Task: estimate the HSE result for La₂ZnTiO₆ (lanthanum zinc titanate) in R3̄.
Answer: theoretical bandgap 4.85 eV
Experiment gives La2ZnTiO6 (P21/c) a band gap of 3.9 eV (powder, diffuse reflectance).

Task: estimate the r²SCAN result for KSc2F7 in Cmmm.
Answer: theoretical bandgap 6.55 eV

Task: estimate the HSE result for BaAl2O4 in P6322.
Answer: theoretical bandgap 5.61 eV
As measured, BaAl2O4 (P63) has a band gap of 5.8 eV (approximate).

Task: estimate the HSE result for sulvanite-type copper tantalum selenide.
Answer: theoretical bandgap 2.43 eV
When it is measured, the band gap is 2.43 eV (powder, optical absorption).

Task: estimate the HSE result for RaSeS in P4/mmm.
Answer: theoretical bandgap 2.01 eV

Q: What does HSE give for CuBiTeSe in P6₃mc?
A: The theoretical bandgap is 0.64 eV.

Task: estimate the r2SCAN+rVV10 result for BeBaSe₂ in C2/c.
Answer: theoretical bandgap 2.48 eV

Task: estimate the r²SCAN result for La₄N₂S₃ in Pnnm.
Answer: theoretical bandgap 1.42 eV

Q: What does HSE give for Sn₂TeO₇ in C222₁?
A: The theoretical bandgap is 2.42 eV.

Task: estimate the DD-r2SCANH with spin-orbit coupling result for ThCdK₂O₄ in P2/m.
Answer: theoretical bandgap 4.92 eV

Q: What does HSE give for CaPoO₃ in Pnma?
A: The theoretical bandgap is 1.76 eV.

Q: What does HSE give for AlPbF₇ in Imma?
A: The theoretical bandgap is 5.47 eV.

Q: What does HSE give for Cd₃HgNa₈Br₁₆ in Pm?
A: The theoretical bandgap is 3.04 eV.

Task: estimate the HSE result for Ag₂BaGeS₄ in I4̄2m.
Answer: theoretical bandgap 1.65 eV
In experiments on it, the band gap is 2.02 eV (powder, UV-Vis-NIR diffuse reflectance).

Task: estimate the HSE result for Bi₂Ca₂Sr in P3̄m1.
Answer: theoretical bandgap 1.40 eV

Task: estimate the HSE result for NbOCl₂F in P1̄.
Answer: theoretical bandgap 3.08 eV

Task: estimate the DD-r2SCANH with spin-orbit coupling result for TlCdCl₃ (thallium cadmium trichloride) in Pnma.
Answer: theoretical bandgap 4.70 eV

Q: What does HSE give for ZnMg₂F₆ in P4₂/mnm?
A: The theoretical bandgap is 8.03 eV.

Task: estimate the r²SCAN result for Cu₄PdLa in F4̄3m.
Answer: theoretical bandgap 0.00 eV

Q: What does HSE give for Na3TcO5 in P4/nmm?
A: The theoretical bandgap is 2.93 eV.

Task: estimate the rev-vdW-DF2 result for Tl3PS4 in I-43m.
Answer: theoretical bandgap 1.73 eV
When Tl3PS4 (Pnma) is measured, the band gap is 2.0 eV (from S K emission and absorption edges, error 0.2 eV, X-ray emission and absorption).

Q: What does HSE give for MgGa₂Se₄ (magnesium gallium selenide) in I4̄2m?
A: The theoretical bandgap is 2.21 eV.
When MgGa2Se4 (defect chalcopyrite-like, tetragonal, I-4) is measured, the band gap is 2.96 eV (powder, 300 K, UV-Vis-NIR diffuse reflectance).

Task: estimate the HSE06+D3 result for Zn2TaN3 in Cmc21.
Answer: theoretical bandgap 3.58 eV
Experimentally, Zn2TaN3 (alloy, P63mc) has a band gap of 2.4 eV (film, UV-Vis absorption).

Q: What does GGA-PBE give for Bi₂Th in P4/nmm?
A: The theoretical bandgap is 0.00 eV.